rhombohedral Hf5Al2C3 (R-3m, #166), (0001) plane strained biaxially by -3.6%; DFT-PBE; lattice constant a: 3.166 Å; lattice constant c: 52.09 Å; density: 10.83 g/cm³; mean distance to the nearest neighbour: 2.379 Å; shortest distance from C to its first shell of neighbours: 2.196 Å; longest distance from C to its first shell of neighbours: 2.306 Å
orthorhombic Zr3MoN4 (Cmmm, #65), under 3 GPa; DFT-r2SCAN; volume: 11.4 Å³ per atom
trigonal MoSeTe (P-3m1, #164), (0001) plane strained biaxially by -3.6%; PET-OMAD-S+D3(BJ) (machine-learned potential); energy relative to the unstrained cell: 33.48 meV/atom; mean in-plane stress, positive in tension: -7.655 GPa
klockmannite copper monoselenide (P63/mmc, #194), (0001) plane strained biaxially by -1.5%; DFT-PBE; lattice constant a: 3.972 Å; lattice constant c: 17.67 Å; density: 5.884 g/cm³; mean distance to the nearest neighbour: 2.364 Å; shortest distance from Se to its first shell of neighbours: 2.293 Å; longest distance from Se to its first shell of neighbours: 2.495 Å [experiment: unstrained CuSe (P63/mmc): density 5.99 g/cm³ (298 K); unstrained CuSe (klockmannite, approximately B18 type, P63/mmc): a = 3.94, c = 17.25 Å (subcell; superstructure a'=12a)]
LiInS2 (Pmmm); PET-OMAD-S (machine-learned potential); volume: 23.8 Å³ per atom [experiment: LiInS2 (Pna21): volume 22.43 Å³/atom (diffraction)]
hexagonal rhenium (P63/mmc, #194), +3% [0001] uniaxial strain, lateral dimensions fixed; DFT-PBE; lowest optical phonon at the zone centre (negative if imaginary): 80.70 cm⁻¹
hcp magnesium metal, (10-10) plane strained biaxially by -1.5%; DFT-PBE; lowest optical phonon at the zone centre (negative if imaginary): 145.8 cm⁻¹
orthorhombic Zr5Nb (Pmmm, #47); PET-MAD-S 1.6 (machine-learned potential); volume: 22.6 Å³ per atom